Simulation summary

| compound | symmetry | case | theory | remark | result | experiment |
|---|---|---|---|---|---|---|
| RuPtAuCu | Pmm2 | (110) surface, 4.5 Å thick film | PBE | - | WF 5.18 eV | - |
| AlCu | R-3m | neutral Al vacancy, 32-atom cell, Al-rich | PBE+D3(BJ) | doubtful: it includes the strain energy of another functional's geometry | defect formation enthalpy ΔHf 1.65 eV | - |
| orthorhombic Mo2C | - | - | PET-OMAD-S (machine-learned potential) | - | E_f -0.20 eV per atom | formation enthalpy = -0.181 eV/atom (orthorhombic, 298 K) |
| 15R-SiC | R3m | B substituting for C (site 2 of 5), 1 in 20 | SevenNet-0 (machine-learned potential) | - | substitutional energy 1.59 eV | - |
| WGeSi | - | (110) thin film, about 9 Å thick, with tin in place of the outermost germanium | PBE | - | ⟨dNN⟩ 2.614 Å; thickness between the outermost atoms 8.795 Å; distance from a substituted site to the nearest host atom in the film 2.820 Å | - |
| H4NBr phase IV | - | (110) surface, 5.6 Å thick film | r²SCAN | - | E_vac − E_VBM 5.97 eV | - |
| AuTl2 | I4/mcm | - | PBE+D3(BJ) | - | DOS within ~0.4 eV of EF 0.436 states/eV per atom | - |
| Ir4Pd4Ge3Si5 | Pm | - | PBEsol | - | theoretical density 10.89 g/cm^3; ⟨dNN⟩ 2.424 Å; a 6.104 Å; lattice parameter b 3.529 Å; lattice parameter c 10.99 Å; β angle of the conventional unit cell 90.30 ° | - |
| AuAg | R-3m | - | PBE | - | E_f -0.05 eV per atom | Ag0.5Au0.5 (alloy, Fm-3m): formation enthalpy = -0.95 kcal/mol (solid solution) |
| TiSiN2O | Cc | - | PBE | - | B0 112 GPa | - |
| ordered Mg0.25Zn0.75O | Pmm2 | - | PBEsol | - | a 3.236 Å; lattice parameter b 6.451 Å; lattice parameter c 4.540 Å | - |
| ZrN | P63/mmc | neutral Zr vacancy defect (v_{Zr}), periodic cell with 36 atoms | LDA | - | DOS within ~0.4 eV of EF 0.284 states/eV per atom | - |
| 3R-WS2 | R3m | - | r2SCAN+D3(BJ) | - | cell volume per atom 18.0 Å³ per atom | volume = 17.74 Å³/atom (diffraction) |
| 1T-PtS2 | - | atomically thin sheet, 2 ML | PBE | - | calculated band gap 0.90 eV | PtS2 (1T layered, P-3m1): band gap = 1.03 eV (few layers, film, 3.8 nm, 77 K, STS) |
| ordered Mg0.5Zn0.5O | P3m1 | (11-20) surface, 4.9 Å thick film | PBE | - | CBM depth below vacuum 2.96 eV | - |
| C15 CaIr2 | Fd-3m | neutral B interstitial, 24-atom cell, Ca-rich | RPBE | doubtful: it includes the strain energy of another functional's geometry | defect formation enthalpy ΔHf 2.02 eV | - |
| CsSnICl2 | P4/mmm | - | PBEsol | - | Voigt–Reuss–Hill shear modulus 9.49 GPa; E_Hill 25.03 GPa; largest normal-mode wavenumber at the simulation cell's Brillouin-zone center 82.15 cm-1; Poisson's ratio νH in the Hill approximation 0.319; speed of sound (longitudinal, polycrystalline) 3.014 km s⁻¹; polycrystalline transverse sound velocity 1.556 km s⁻¹ | - |
| ordered PtS0.5Se1.5 | Pm | atomically thin sheet, 2 ML | r2SCAN+rVV10 | doubtful | CBM depth below vacuum 5.01 eV | - |
| ZnGa2O4 | I41/amd | Mn substituting for Zn, 1 in 4 | PBE | doubtful: it includes the strain energy of another functional's geometry | substitutional energy 0.40 eV | - |
| ilmenite CdTiO3 | R-3 | - | PBEsol | - | largest normal-mode wavenumber at the simulation cell's Brillouin-zone center 677.0 cm-1 | - |
| CrSBr | Pmmn | atomically thin sheet, 2 ML | LDA | - | maximum local spin moment 3.137 Bohr magnetons | - |
| ordered Al1.5Ga0.5P0.5Sb0.5Bi | Cm | - | PBEsol | - | theoretical density 5.379 g/cm^3; ⟨dNN⟩ 2.516 Å; a 8.566 Å; lattice parameter b 8.566 Å; lattice parameter c 7.428 Å; β angle of the conventional unit cell 125.2 ° | - |
| ordered Mg0.5Cd0.5 | P3m1 | - | PW91 | - | DOS within ~0.4 eV of EF 0.383 states/eV per atom | - |
| HfSn2STe4Se | - | sheet | PBEsol | - | WF 5.24 eV | - |